Calculated properties

In the lab, unstrained BaO (Fm-3m) shows a highest zone-centre phonon of 146 cm⁻¹ (infrared TO mode). At the MACE-MPA-0 (machine-learned potential) level, NiAs-type BaO (-2% biaxial strain in the (11-20) plane) (remark: without LO-TO splitting) shows an ω_max(Γ) of 380 1/cm.

In experiments on HgTe (zinc blende, F-43m), the highest zone-centre phonon is 116 cm⁻¹ (film, 1.5 K, resonant Raman scattering). According to Stillinger-Weber (force field), HgTe (space group F-43m) (-1.2% biaxial strain in the (001) plane) (remark: without LO-TO splitting) has an ω_max(Γ) of 172 1/cm.

According to GGA-PBEsol, PbSe2 (space group Pa-3) (+2.4% biaxial strain in the (111) plane) (remark: without LO-TO splitting) has an ω_max(Γ) of 264 1/cm.

According to SevenNet-l3i5 (machine-learned potential), AgHfPd (space group P4/nmm) (remark: without LO-TO splitting) has an ω_max(Γ) of 149 1/cm.

At the rev-vdW-DF2 level, ordered Sn0.5Ge0.5O (space group P4/nmm) (-1% uniaxial strain along [100]) (remark: without LO-TO splitting) shows an ω_max(Γ) of 519 1/cm.

According to optB88-vdW, CsGeS2Te (space group P1) (remark: without LO-TO splitting) has an ω_max(Γ) of 436 1/cm.

When InN (F-43m) is measured, the highest zone-centre phonon is 457 cm⁻¹ (film, Raman scattering). At the GFN1-xTB (tight binding) level, InN (space group F-43m) (+1.6% biaxial strain in the (001) plane, other dimensions held) (remark: without LO-TO splitting) shows an ω_max(Γ) of 410 1/cm.

According to GGA-PBEsol, Bi2FInO4 (space group C2/m) (remark: without LO-TO splitting) has an ω_max(Γ) of 499 1/cm.

According to r²SCAN, CrMn2Pd (space group Fm-3m) (remark: without LO-TO splitting) has an ω_max(Γ) of 251 1/cm.

According to MACE-MPA-0 (machine-learned potential), MoNZr (space group P4/nmm) (at 4 GPa) (remark: without LO-TO splitting) has an ω_max(Γ) of 560 1/cm.

According to r²SCAN+D3(BJ), Pt3SSe4Te (space group P3m1) (+1% biaxial strain in the (0001) plane) (remark: without LO-TO splitting) has an ω_max(Γ) of 293 1/cm.

At the PET-OMAD-S (machine-learned potential) level, ordered Hf0.25Zr0.75Al (space group Cm) (remark: without LO-TO splitting) shows an ω_max(Γ) of 382 1/cm.